Calculated properties

anatase-type SnO2 (I4_1/amd) by HSE → calculated band gap 3.45 eV; vs expt.: SnO2 (rutile, P42/mnm): band gap 3.5 eV
Rb5AgO2Se (P4/mmm), at the lattice parameters of Rb5AgO2Te by DD-r2SCANH → calculated band gap 3.59 eV
monoclinic NbTe2 (C2/m) by optB88-vdW → calculated band gap 0.00 eV; vs expt.: band gap 0 eV (a metal, no gap)
ZrSb (P2_13) by HSE → calculated band gap 0.00 eV
Zr4Cr2IrRh (P4/mmm) by DFT-LDA → calculated band gap 0.00 eV
Pb3ZnS4 (Pmm2) by HSE → calculated band gap 1.09 eV
In5Al3P4Sb4 (R3m) by HSE → calculated band gap 0.19 eV
K3AlF6 (R-3) by HSE → calculated band gap 8.74 eV
WPd3Cu2 (P4/mmm), ε_biax = +2% in the (001) plane, all other strains zero by HSE03 → calculated band gap 0.00 eV
Cu2BiScSe4 (Amm2) by GGA-PBEsol → calculated band gap 0.23 eV
Pt2Al (Pnma), (100) in-plane biaxial strain of +1.5% by HSE → calculated band gap 0.00 eV
V4Mo3Ru (P4/mmm) by TPSS → calculated band gap 0.00 eV